Computed values

compound & space group & functional & remark & result & observed \\
\hline
PNH$_{3}$I$_{3}$ & Cm & optB86b-vdW & - & volume per atom 22.2 Å³/atom & - \\
SnCu$_{2}$BaSe$_{4}$ & Ama2 & r2SCAN+rVV10 & - & E$_{f}$ -0.87 eV atom⁻¹ & - \\
Ac2NiMnO6 & R-3 & r2SCAN+U fit to orders, mean field & - & Curie temperature T$_{C}$ in the mean-field approximation (energy-mapping method) 496 K & - \\
LiFeO2 & P41212 & r2SCAN meta-GGA & - & E$_{f}$ -1.92 eV atom⁻¹ & LiFeO2 (cubic, Fm-3m): formation enthalpy = -769 kJ/mol (298 K) \\
PaSe2Cl & Pm & optB86b-vdW & - & volume per atom 25.2 Å³/atom & - \\
BaF$_{2}$ & P6$_{2}$22 & DFT (PBE) & - & volume per atom 17.6 Å³/atom & BaF2 (Fm-3m): volume = 19.86 Å³/atom (diffraction) \\
TaRhO$_{4}$ & Cmmm & HSE06 hybrid DFT & - & computed bandgap 1.21 eV & - \\
AlNaH$_{4}$ & C2 & DFT (PBE) & - & E$_{f}$ -0.12 eV atom⁻¹ & AlNaH4 (I41/a): formation enthalpy = -27 kcal/mol, or -0.195 eV/atom (298 K) \\
SmMgZn$_{2}$ & Fm$\bar{3}$m & r2SCAN meta-GGA & 4f levels left out & computed bandgap 0.00 eV & - \\
βII-CoLi$_{2}$SiO$_{4}$ & - & DFT (PBE) & - & largest atomic magnetic moment 2.35 Bohr magnetons; saturation magnetic polarisation J$_{s}$ 0.00 T; energy advantage of parallel spin alignment over the best alternative arrangement -13 meV per magnetic atom & - \\
CsFe2Cl7 & I4/mmm & r2SCAN+U+rVV10 & - & volume per atom 23.9 Å³/atom & - \\
CdFe2S4 & I-42m & r2SCAN meta-GGA & - & mass density 3.79 g/cc; formation energy ΔE$_{cp}$ relative to the most competing phases 52 meV/atom; crystal binding energy relative to isolated atoms 3.74 eV atom⁻¹ & - \\
CsTaI6 & C2/c & r2SCAN+rVV10 & - & mass density 5.52 g/cc; crystal binding energy relative to isolated atoms 3.11 eV atom⁻¹ & - \\
Ca3MnN3H & P63/m & r2SCAN meta-GGA & - & largest atomic magnetic moment 0.75 Bohr magnetons; saturation magnetic polarisation J$_{s}$ 0.00 T; energy advantage of parallel spin alignment over the best alternative arrangement -6 meV per magnetic atom & - \\
MnAg$_{2}$Te$_{2}$ & Cc & r2SCANh & - & E$_{f}$ -0.35 eV atom⁻¹ & - \\
antifluorite Cu$_{2}$Se & Fm-3m & HSE06 hybrid DFT & - & mass density 6.91 g/cc; formation energy ΔE$_{cp}$ relative to the most competing phases 16 meV/atom & density = 6.84 g/cm³ (cubic C1) \\